{"compound": "RbLiGeF6", "space_group": "P312", "system": "(11-20) surface, 7.8 Å film", "method": "DFT (LDA)", "electron affinity (EA) [eV]": 4.48}
{"compound": "ZnTiO3", "space_group": "P-1", "system": "neutral O vacancy (2-fold site), 30-atom cell, from the pure elements", "method": "AM05", "remark": "doubtful: it includes the strain energy of another functional's geometry", "E_f [eV]": 4.61}
{"compound": "CuSiO3", "space_group": "Pmma", "system": "point defect Li_Cu, 1 out of 8", "expt.": "undoped CuSiO3 (dehydrated dioptase, R-3): band gap 3.52 eV (powder, 300 K, UV-VIS reflectance)", "method": "r2SCAN+rVV10", "remark": "not the ground state", "calculated widest band gap in the vicinity of the Fermi level [eV]": 1.739, "calculated HOMO-LUMO gap [eV]": 0.000}
{"compound": "In4GaPSb4 (010)", "space_group": "Cm", "system": "slab thickness = 8.9 Å", "method": "DFT-r2SCAN", "VBM depth below vacuum [eV]": 4.88}
{"compound": "UPdSb2", "space_group": "P4/nmm", "system": "neutral point defect Pd_i, 32-atom supercell", "method": "DFT-r2SCAN", "N(E) within ~0.4 eV of E_F [states/eV per atom]": 0.705, "spin polarisation in the vicinity of the Fermi level [%]": 0.19, "total magnetization of the cell [Bohr magnetons]": 0.630, "maximum site-projected spin moment [Bohr magnetons]": 2.502}
{"compound": "V3Ir (110)", "space_group": "Fm-3m", "system": "slab thickness = 8.4 Å", "method": "DFT-r2SCAN", "work function Φ [eV]": 4.82}
{"compound": "BeZnSe2", "space_group": "Pmc21", "method": "r2SCAN+D3(BJ)", "V/N [A^3/atom]": 19.5}
{"compound": "Ge2STe (11-20)", "space_group": "R3m", "system": "slab thickness = 4.0 Å", "method": "revTPSS", "remark": "doubtful: it includes the strain energy of another functional's geometry", "specific surface energy [J/m²]": 0.17}
{"compound": "HfAu4Zn3", "space_group": "Cmmm", "method": "DFT-PBEsol", "N(E) within ~0.4 eV of E_F [states/eV per atom]": 0.389}
{"compound": "Sr2In2Al", "space_group": "C2/m", "method": "DFT-HSE06", "remark": "doubtful: it includes the strain energy of another functional's geometry", "E_f [eV atom⁻¹]": -0.43}
{"compound": "VGeSb", "space_group": "P4/nmm", "system": "(100) surface, 9.0 Å film", "method": "DFT-HSE06", "N(E) within ~0.2 eV of E_F [states/eV per atom]": 0.264, "spin polarisation in the vicinity of the Fermi level [%]": -75.65, "maximum site-projected spin moment [Bohr magnetons]": 1.962}
{"compound": "BaTaIr", "space_group": "P4/nmm", "method": "DFT-PBEsol", "N(E) within ~0.4 eV of E_F [states/eV per atom]": 0.895}